rutile SnO2 (P42/mnm), +3.6% biaxial strain in the (110) plane | DFT (r2SCAN) | mean atomic volume 13 A^3/atom; vs expt.: unstrained SnO2 (P42/mnm): volume = 11.92 Å³/atom (diffraction)
In2CuAu (Amm2) | hybrid DFT (HSE06) | mean atomic volume 20 A^3/atom